Calculated properties

Q: What does DFT (PBEsol) give for ST12 Ge?
A: The volume is 20.4 Å^3/atom.
Measurements on Ge (P43212) find a volume of 20.45 Å³/atom (diffraction).

Q: What does SevenNet-0 (machine-learned potential) give for RbFe2As2 (space group I4/mmm)?
A: The volume is 21.0 Å^3/atom.

Q: What does DFT (PBEsol) give for Fe2PtNi (space group Pmmm)?
A: The volume is 12.2 Å^3/atom.

Q: What does DFT (PBEsol) give for CoCu (space group P63/mmc)?
A: The volume is 10.8 Å^3/atom.

Task: estimate the DFT (PBEsol) result for Zr4AlPb (space group P-6m2).
Answer: volume 21.1 Å^3/atom

Q: What does EAM (force field) give for AgAl5 (space group C2/m)?
A: The volume is 16.6 Å^3/atom.

Q: What does rigid-ion Morse (force field) give for Ti3GeO8 (space group Immm)?
A: The volume is 10.2 Å^3/atom.

Task: estimate the optB88-vdW result for ordered Ga0.5Al0.5Sb (space group P-4m2).
Answer: volume 30.0 Å^3/atom

Q: What does revPBE+D3(BJ) give for AgTe2Se (space group I4/mmm)?
A: The volume is 24.9 Å^3/atom.

Q: What does Stillinger-Weber (force field) give for sphalerite-type CdSe?
A: The volume is 27.7 Å^3/atom.
Experiment gives CdSe (P63mc) a volume of 28.05 Å³/atom (diffraction).

Task: estimate the revPBE result for NiTeSe (space group P3m1).
Answer: volume 22.0 Å^3/atom

Task: estimate the SevenNet-l3i5 (machine-learned potential) result for CePt2Si2 (space group P4/nmm).
Answer: volume 17.9 Å^3/atom

Q: What does rev-vdW-DF2 give for 2H-TaS2 (space group P63/mmc)?
A: The volume is 19.2 Å^3/atom.
As measured, it has a volume of 19.18 Å³/atom (diffraction).

Q: What does DFT (PBE) give for Hf3Ru3BiAs2 (space group P3)?
A: The volume is 17.9 Å^3/atom.

Q: What does r²SCAN+rVV10 give for VTaC2 (space group P-6)?
A: The volume is 10.9 Å^3/atom.

Q: What does DFT (PBEsol) give for ordered Sn0.5Si0.5 (space group Imm2)?
A: The volume is 29.5 Å^3/atom.

Q: What does DFT (PBEsol) give for TaMnGe4 (space group C2/m)?
A: The volume is 14.8 Å^3/atom.

Q: What does DFT (PBEsol) give for Al2AsBi (space group R3m)?
A: The volume is 27.2 Å^3/atom.

Q: What does PET-OMAD-S+D3(BJ) (machine-learned potential) give for CdPbSeTe (space group P3m1)?
A: The volume is 35.7 Å^3/atom.

Task: estimate the SevenNet-0+D3(BJ) (machine-learned potential) result for In4SiGe3O14 (space group R-3m).
Answer: volume 10.5 Å^3/atom

Task: estimate the DFT (PBEsol) result for ordered Ta0.5Nb0.5C (space group P-6m2).
Answer: volume 12.9 Å^3/atom

Q: What does DFT (PBEsol) give for HfO2 (space group Pca21)?
A: The volume is 11.1 Å^3/atom.
In experiments on HfO2 (P21/c), the volume is 11.53 Å³/atom (diffraction).

Task: estimate the DFT (PBE) result for fcc Ca (space group Fm-3m).
Answer: volume 42.2 Å^3/atom
When it is measured, the volume is 43.34 Å³/atom (diffraction).

Task: estimate the r²SCAN+rVV10 result for Sn2GeSe6 (space group P-31m).
Answer: volume 25.3 Å^3/atom